Simulation summary

At the revPBE+D3(BJ) level, an isolated sheet of BiSbSe$_2$Te (2L, θ = 180°, Se atop Se) shows an electron affinity of 4.4 eV.
According to vdW-DF-cx, face-centered cubic Cu has a volume of 11 Å³/atom. Experimentally, it has a volume of 11.79 Å³/atom (293 K, diffraction).